First-principles data

According to r2SCAN+rVV10, MgPdF6 (R-3) has a bulk elastic modulus of 47 GPa. At the r2SCAN+rVV10 level, TaNi2Te2 (Pnma) shows an E_exf per unit area of 22.5 meV/Å^2 and an exfoliation energy E_exf (dispersion term omitted) of 4.18 meV/Å^2. At the DFT (r2SCAN) level, NaRe3As2 (C2/m) shows a calculated energy gap of 0.00 eV. According to hybrid DFT (HSE06), In2GeI8 (C2/m) has a calculated minimum direct energy gap of 2.52 eV and a bandgap calculated with spin–orbit coupling (SOC) of 2.22 eV. At the r2SCAN+rVV10 level, calcium monohydride (CaH) (P4/nmm) shows a magnetization M of 0.00 μB per atom. At the DFT (r2SCAN) level, the (310) surface plane of CaMg8Ni4 (I4/mmm) (NSP calculation) shows a γ_surf of 1.02 J/m². At the DFT (r2SCAN) level, orthorhombic MnCoSi shows a √⟨v_F²⟩ of 4.35 10⁵ m/s, a plasma frequency ωp along a of 3.12 eV, an unscreened plasma frequency along b of 2.78 eV and a c-axis plasma frequency of 3.08 eV. At the hybrid DFT (HSE06) level, Cu2InAlSe3S (P1) shows a formation energy from the elements of -0.72 eV/atom. According to a hydrogen-like model (on r2SCAN+rVV10's band mass), Li_i in zinc telluride (ZnTe) (P6422) (remark: a hydrogen-like estimate) has a donor transition level below the conduction band minimum of 0.01 eV and a deepest defect level measured from the nearest band edge of 0.01 eV. According to DFT (r2SCAN), ullmannite-type BiIrSe has a formation energy from the elements of -0.32 eV/atom. According to DFT (r2SCAN), the (001) surface plane of K2B4O5(OH)4·H2O (P-1) has a γ_surf of 0.30 J/m². According to DFT (r2SCAN), the (001) surface plane of Y5Se3 (Pnma) has a γ_surf of 0.72 J/m². According to DFT (r2SCAN), the (001) surface plane of YRhCd2 (Cmcm) has an E_vac − EF of 3.76 eV. As measured, Hf (P63/mmc) has a volume of 22.35 Å³/atom (diffraction). At the DFT (r2SCAN) level, hcp Hf (P63/mmc) shows a V/N of 22.3 Å3/atom. According to RPA, on RPBE's structures, the (001) surface of Ca3YPd4 (P4/mmm) has a ΔE_H* (RPA) of -0.35 eV, a RPA adsorption energy of CO of -0.89 eV and a RPA adsorption energy of H relative to that of CO of 0.54 eV. According to r2SCAN+rVV10, the (110) surface plane of K2NiF4-type Sr2ZrO4 has a γ_surf of 1.12 J/m². At the DFT (r2SCAN) level, Li2Pd3Cu3 (Pmmm) shows a formation energy from the elements of -0.25 eV/atom. According to HSE06, as a correction to r2SCAN+rVV10, the (101) surface plane of Zn2GeSe4 (I-42m) has an ionization potential from the HSE06 hybrid functional of 6.38 eV and an electron affinity χ of the lowest-energy surface calculated with HSE06 of 3.74 eV. According to DFT (r2SCAN), Ag6TlTe2 (P4/mmm) has a bulk elastic modulus of 40 GPa. At the DFT (r2SCAN) level, Mg2RuZn3 (R-3m) shows a density of 6.09 g/cm3, an energy above the convex hull of competing phases of -78 meV atom⁻¹, an E_coh per atom of 2.59 eV/atom and a density of states at the Fermi level of 0.33 per eV per atom. At the hybrid DFT (HSE06) level, pyrochlore Lu2Pt2O7 shows a calculated energy gap of 3.36 eV. At the hybrid DFT (HSE06) level, NaNdFeWO6 (P21) (remark: 4f moments left out) shows a magnetization M of 0.00 μB per atom. According to r2SCAN+U, CaCo2O4 (Pmmn) has a calculated minimum direct energy gap of 2.78 eV. According to DFT (r2SCAN), the (1-10) surface plane of CuIn8(PF6)7F6 (P1) (remark: perhaps lowered by a distortion) has a γ_surf of 0.12 J/m².